Calculated properties

With LDA, we obtain for SnPtS<sub>2</sub>SeTe [P1, No. 1] (remark: doubtful: it includes the strain energy of another functional's geometry) a ΔH<sub>mix</sub> relative to Pt<sub>2</sub>S<sub>2</sub>SeTe (Pm) and Sn<sub>2</sub>S<sub>2</sub>SeTe (Pm) of -5.719 meV atom⁻¹.
With HSE12, we obtain for NbCoNiSi<sub>2</sub> [I-4m2, No. 119] a density of states N(E) averaged over approximately E<sub>F</sub> ± 0.2 eV of 0.131 states/eV per atom, a spin polarization ratio near the Fermi energy of -14.68 % and a highest spin moment of any atom of 1.584 Bohr magnetons.
Calculations on LaSc<sub>2</sub>LuO<sub>6</sub> [P3m1, No. 156] with r²SCAN yield a m<sub>e</sub>* of 1.15 m₀.
Calculations on PbSnTeSe [P2<sub>1</sub>/m, No. 11] with HISS+SOC yield a mean atomic volume of 31 Å3/atom.
In experiments on unstrained SrSi2 (P4332), the band gap is 0.04 eV (polycrystal, electrical transport). Calculations on strontium disilicide [P6<sub>3</sub>mc, No. 186] (keeping the BaSi<sub>2</sub> lattice) with SOGGA yield a calculated bandgap of 0.0 eV.
With MS-B86bl, we obtain for PbFeO<sub>3</sub> [Pm-3m, No. 221] a calculated bandgap of 0.0 eV.
Calculations on GeSiC<sub>2</sub> [R3m, No. 160] with mBEEF yield a mean atomic volume of 11 Å3/atom.
With r²SCAN, we obtain for La2CuAuZn4Ge2 [Amm2] a density of states N(E) averaged over approximately E<sub>F</sub> ± 0.4 eV of 0.374 states/eV per atom.
With HSE06, we obtain for CoRh [Amm2] (remark: doubtful) a formation enthalpy of -0.2 eV per atom.
Calculations on SnSiO<sub>4</sub> [I4<sub>1</sub>/a, No. 88] with PBEsol (remark: without LO-TO splitting) yield a highest Γ-point phonon frequency of 880 1/cm.
Calculations on Cd<sub>3</sub>Au<sub>3</sub>Ag<sub>2</sub> [C2/m, No. 12] with MACE-MPA-0 (machine-learned potential) yield a Hill-averaged shear modulus G<sub>H</sub> of 18.73 GPa, a Young's modulus (Voigt–Reuss–Hill average) of 52.36 GPa, a maximum zone-centre phonon frequency ω<sub>max</sub> of the modelled cell of 145.5 1/cm, a ΔH<sub>mix</sub> relative to Au<sub>3</sub>Ag (Cmmm) and Cd<sub>3</sub>Ag (Cmmm) of -101.4 meV atom⁻¹, a Hill-averaged Poisson ratio of 0.398 and a longitudinal wave velocity of the polycrystalline aggregate of 2.970 km/s.
With PBEsol+D3(BJ), we obtain for LiCa<sub>2</sub>AgCl<sub>6</sub> [R3, No. 146] a m<sub>e</sub>* of 0.47 m₀.